Calculated properties

[GFN1-xTB (tight binding)] ZrTi5N6 in C2/m, monoclinic, -2% biaxial strain parallel to (001): energy relative to the unstrained cell = 9.816 meV/atom, mean in-plane stress, positive in tension = -9.060 GPa
[EAM (force field)] FeCo2Ni in Cmmm (remark: without LO-TO splitting): highest zone-center phonon frequency = 314 cm⁻¹
[RPBE] Sn3Hf3P5N3 in P-6 (remark: doubtful: it includes the strain energy of another functional's geometry): formation energy = -0.23 eV per atom
[RPBE] rock-salt TiN in Fm-3m: density of states within about 0.2 eV of the Fermi level = 0.409 states/eV per atom, mean Fermi velocity = 7.225 10⁵ m/s
[vdW-DF-cx] Rb2Ni3S4 in Fmmm, orthorhombic, -2.25% axial strain in the [010] direction: computed smallest direct gap = 0.735 eV
[GGA-PBE] fcc iron (remark: not the ground state): mean distance to the nearest neighbour = 2.462 Å, lattice constant a = 3.482 Å, mean distance from the Fe site to its 12 nearest neighbours = 2.462 Å [observed: a = 3.63 Å (γ, fcc, phase stable at 906-1401 C)]
[HSEsol] GdScO3 in P3m1: computed band gap = 5.13 eV
[r²SCAN] ordered Ge1.5Si1.5N4 in Pm, monoclinic, +0.8% biaxial strain parallel to (001): lattice constant a = 7.872 Å, lattice constant b = 3.017 Å, lattice constant c = 7.821 Å, density = 4.286 g/cm³, mean distance to the nearest neighbour = 1.770 Å, shortest distance from Ge to its first shell of neighbours = 1.805 Å
[GGA-PBE] titanium monosilicide in Cmmm, orthorhombic (remark: without LO-TO splitting): highest zone-center phonon frequency = 351 cm⁻¹
[Stillinger-Weber (force field)] ordered Cd0.5Hg0.5S in Pmm2, orthorhombic, -3% biaxial strain parallel to (100): energy relative to the unstrained cell = 17.50 meV/atom, mean in-plane stress, positive in tension = -3.814 GPa
[GGA-PBE] carbon, isolated sheet, in-plane uniaxial ε = -0.5%, ⊥ shortest lattice translation: height between the outermost atoms = 0.000 Å
[GGA-PBEsol] PtPdTe4 in P2/m, monoclinic: volume = 24.1 Å³ per atom
[GGA-PBEsol] NbCrC in P3m1, trigonal, lattice parameters set to NbVC values: density of states within about 0.2 eV of the Fermi level = 0.537 states/eV per atom, mean Fermi velocity = 3.570 10⁵ m/s
[PET-MAD-S 1.6+D3(BJ) (machine-learned potential)] Hf4SSe6Te in Pm, +2.4% biaxial strain in the (001) plane: volume = 26.4 Å³ per atom
[rigid-ion Morse (force field)] SnSiGeO6 in P2, monoclinic: lowest optical phonon at the zone centre (negative if imaginary) = -37.63 cm⁻¹
[GGA-PBE] InGaPAs in R3m, rhombohedral, lattice parameters set to InAlPAs values: lowest optical phonon at the zone centre (negative if imaginary) = 54.99 cm⁻¹
[MACE-MPA-0 (machine-learned potential)] Ag3In4Sn in Pm, monoclinic, -1% axial strain in the [001] direction: volume = 23.6 Å³ per atom
[DFT-LDA] B2 rubidium fluoride: volume = 17.1 Å³ per atom [observed: RbF (Fm-3m): volume 22.43 Å³/atom (diffraction)]
[GGA-PBEsol] cubic CABB, uniaxial ε_[111] = -2.25%, ε_⊥ = 0 (remark: without LO-TO splitting): highest zone-center phonon frequency = 182 cm⁻¹ [observed: unstrained Cs2AgBiBr6 (Fm-3m): highest zone-centre phonon 175 cm⁻¹ (single crystal, Raman spectroscopy at 532 nm)]
[GGA-PBEsol] Ti5Al2C3 in R-3m, +2% uniaxial strain along [1-100], other dimensions held: density of states within about 0.2 eV of the Fermi level = 0.313 states/eV per atom, energy relative to the unstrained cell = 5.315 meV/atom, uniaxial stress, positive in tension = 6.616 GPa
[PET-OMat-S (machine-learned potential)] Mg2LaCo9 in R-3m, rhombohedral: lowest optical phonon at the zone centre (negative if imaginary) = 55.00 cm⁻¹
[rev-vdW-DF2] ordered MoS0.25Se1.75 in Pm, monoclinic, (001) in-plane biaxial strain of +1.5%, no out-of-plane cell relaxation: hole mass (harmonic mean over directions) = 0.907 m_e, energy relative to the unstrained cell = 5.868 meV/atom, mean in-plane stress, positive in tension = 3.176 GPa
[HSE] TaPbS2 in P63/mmc, hexagonal: computed band gap = 0.00 eV [observed: band gap 0 eV (a metal, no gap)]
[GGA-PBEsol] LiAlTi2O6 in Pmm2 (remark: doubtful: the cells may differ in a second way, such as a distortion that only some of them made, so their differences needn't come from the stated change): mean electron effective mass = 1.98 electron masses